First-principles data

crystal; symmetry; system; method; remark; result; experiment
Al4NiZn; I422; -; DFT-LDA; -; near-Fermi-level density of states (DOS, window half-width ≈ 0.2 eV) 0.353 states/eV per atom; -
ZnSiN2; P3m1; (11-20) surface, 6.1 Å film; DFT-LDA; -; electron affinity 4.4 eV; -
ordered Sc0.25In0.25Al0.5N; P3m1; neutral nitrogen vacancy (next to 3 Al and 1 Sc), 32-atom simulation cell; r2SCAN meta-GGA; -; "mean outward relaxation of the nearest neighbours around the defect 0.017 Å; max. displacement of host atoms 0.125 Å"; -
Se8Sn3Ti; P2/m; two-dimensional crystal, 1-layer slab; PBE+D3(BJ); doubtful; near-Fermi-level density of states (DOS, window half-width ≈ 0.2 eV) 0.222 states/eV per atom; -
Al3Ga3PSb5; P3m1; neutral aluminum vacancy (site 1 of 3), 36-site supercell, all Δμ = 0 relative to the elemental phases; PBE+D4; -; formation energy 3.0 eV; -
zinc-blende HgSe; F-43m; (110) surface, 17.4 Å film; SCAN; doubtful: it includes the strain energy of another functional's geometry; γ_surf 0.2 J/m2; -
GaS; -; lead on the gallium site in a sheet, 1 in every 18 substituted; DFT (PBE); doubtful; E_vac − E_VBM 4.5 eV; -
ordered W0.5Mo0.5S2; P-6m2; neutral sulfur vacancy (next to 3 Mo), 24-atom supercell at +2.25% equibiaxial strain parallel to (0001), pure elements as reservoirs; DFT-LDA; doubtful: it includes the strain energy of another functional's geometry; formation energy 3.6 eV; -
ordered MgCl1.5Br0.5(11-20) surface; P-6m2; d_slab = 4.3 Å; PBE+D3(BJ); -; electron affinity 3.4 eV; -
AgAlO2(010) surface; Pna21; d_slab = 6.9 Å; SevenNet-l3i5+D3(BJ) (machine-learned potential); -; γ_surf 1.6 J/m2; -
ordered In0.6Ga0.2Al0.2P(010) surface; Imm2; d_slab = 4.0 Å; r2SCAN meta-GGA; -; electron affinity 3.6 eV; -
C40 Si2Ta(0001) surface; P6222; d_slab = 8.8 Å; DFT (PBE); -; near-Fermi-level density of states (DOS, window half-width ≈ 0.2 eV) 0.760 states/eV per atom; -
Bi2O2Se; I4/mmm; -; MACE-MPA-0 (machine-learned potential); -; mean atomic volume 19 Å³/atom; volume 18.49 Å³/atom (diffraction)
Mg3Ru2; P4132; -; PET-OMAD-S (machine-learned potential); -; mean atomic volume 16 Å³/atom; volume 16.68 Å³/atom (293 K, diffraction)
matlockite-type BiBrO; -; neutral interstitial oxygen, 24-site supercell, all Δμ = 0 relative to the elemental phases; rSCAN; doubtful: it includes the strain energy of another functional's geometry; formation energy 0.9 eV; -
O2Sn; Cmmm; (110) biaxial strain, ε∥ = -2.4%; HSE06@PBE; -; "calculated largest gap near EF 2.857 eV; calculated energy gap between occupied and unoccupied states 2.857 eV"; unstrained O2Sn (rutile, P42/mnm): band gap 3.8 eV (powder, UV-vis-NIR diffuse reflectance)